Ta6Fe7 (R-3m): calculated and measured properties

Young's modulus
- calculated, r2SCAN: 261 GPa
- measured: 269 GPa (nanoindentation)

Lattice constant c
- calculated, PBEsol: 26.44 Å
- calculated, r2SCAN: 26.92 Å
- measured: 26.98 Å (Fe7W6 type, X-ray diffraction)

Lattice constant a
- calculated, PBEsol: 4.798 Å
- calculated, r2SCAN: 4.883 Å
- measured: 4.911 Å (Fe7W6 type, X-ray diffraction)